compound	symmetry	method	result	lab value
tetragonal CeC2	I4/mmm	r²SCAN	largest spin moment within a sphere 0.73 μB	ordered moment 1.74 μB (for Ce, 5 K, neutron powder diffraction)
Cu1 F6 Na1 Ni1	#163	r2SCAN+U	largest spin moment within a sphere 1.77 μB	-
Ge3 La1 V1	#194	r²SCAN	largest spin moment within a sphere 1.59 μB; mean spin splitting in the top 1 eV of filled states 0.039 eV; mean spin splitting in the bottom 1 eV of empty states 0.053 eV; largest spin polarisation of a current 0.0 %; best other order less best altermagnet 41 meV per magnetic atom	-
K1 Mn1 O8 S2	#12	r2SCAN+U	largest spin moment within a sphere 3.45 μB	-
Hf1 Mn1 Nb1	#74	r²SCAN	largest spin moment within a sphere 2.98 μB; best other order less best altermagnet -83 meV per magnetic atom	-
In1 Mn1 S5 Sn2	#4	r2SCAN+rVV10	largest spin moment within a sphere 3.51 μB; best other order less best altermagnet -159 meV per magnetic atom	-
Ba1 O4 Tc1	#88	r²SCAN	largest spin moment within a sphere 0.41 μB	-
Fe1 Rh5 Ti2	#55	r²SCAN	largest spin moment within a sphere 3.32 μB; best other order less best altermagnet -26 meV per magnetic atom	-
B2 Mn1 O6 Zr1	#148	r2SCAN+U	largest spin moment within a sphere 4.33 μB	-
Fe3 Mn1 S4	#215	r²SCAN	largest spin moment within a sphere 3.16 μB	-
Bi3 Te8 Tl3 U1	#166	r2SCAN+rVV10	largest spin moment within a sphere 2.19 μB	-
Fr2 I4 Ni1	#11	r2SCAN+U+rVV10	largest spin moment within a sphere 1.59 μB	-
Al3 Fe1 Sn2 Zr3	#189	r²SCAN	largest spin moment within a sphere 1.34 μB	-
MnVO4	C2/m	r2SCAN+U	largest spin moment within a sphere 3.29 μB	-
Co6 Ti1 Zn5	#10	r²SCAN	largest spin moment within a sphere 1.51 μB; best other order less best altermagnet -28 meV per magnetic atom	-
Bi2 Hf6 Mn1	#189	r²SCAN	largest spin moment within a sphere 2.71 μB	-
Mn(H₂PO₄)₂·4H₂O	#2	r2SCAN+U+rVV10	largest spin moment within a sphere 4.27 μB	-
BaFe2Se3	Pmc21	r2SCAN+rVV10	largest spin moment within a sphere 3.18 μB; best other order less best altermagnet -110 meV per magnetic atom	BaFe2Se3 (Pnma): ordered moment 2.75 μB (for Fe, 5 K, neutron powder diffraction)
Br5 Cl1 K2 Tc1	#107	r2SCAN+rVV10	largest spin moment within a sphere 2.07 μB	-
MoCoIr2	Amm2	r²SCAN	largest spin moment within a sphere 1.66 μB; best other order less best altermagnet -111 meV per magnetic atom	-
FePd9Cu2	P4/mmm	r²SCAN	largest spin moment within a sphere 3.57 μB	-
Mn3 Si1 W2	#194	r²SCAN	largest spin moment within a sphere 1.90 μB; best other order less best altermagnet -84 meV per magnetic atom	-
Co4 In5 Pd1	#123	r²SCAN	largest spin moment within a sphere 1.32 μB	-
CrCmS₃	#62	r²SCAN	largest spin moment within a sphere 6.75 μB; best other order less best altermagnet -0.9 meV per magnetic atom	-
Co2 Ta1 Y1	#123	r²SCAN	largest spin moment within a sphere 1.48 μB	-
TiVIr2	Cmcm	r²SCAN	largest spin moment within a sphere 0.90 μB	-
Cu2 F7 Rb3	#139	r2SCAN+U	largest spin moment within a sphere 0.80 μB	-
Ca1 Co1 Ga1	#129	r²SCAN	largest spin moment within a sphere 1.47 μB	-
Cl1 Mn3 Na2 O14 P4 Rb1	#15	r2SCAN+U	largest spin moment within a sphere 4.22 μB; best other order less best altermagnet -5.5 meV per magnetic atom	-
C₄H₆MnO₅	#33	r2SCAN+U+rVV10	largest spin moment within a sphere 4.21 μB; mean spin splitting in the top 1 eV of filled states 0.004 eV; mean spin splitting in the bottom 1 eV of empty states 0.009 eV; best other order less best altermagnet 0.8 meV per magnetic atom	-
Ga1 Mo1 O6 Zr1	#102	r2SCAN+U	largest spin moment within a sphere 0.55 μB; mean spin splitting in the top 1 eV of filled states 0.029 eV; mean spin splitting in the bottom 1 eV of empty states 0.046 eV; best other order less best altermagnet 0.1 meV per magnetic atom	-
Ag3 F7 Ni2	#139	r2SCAN+U	largest spin moment within a sphere 1.72 μB	-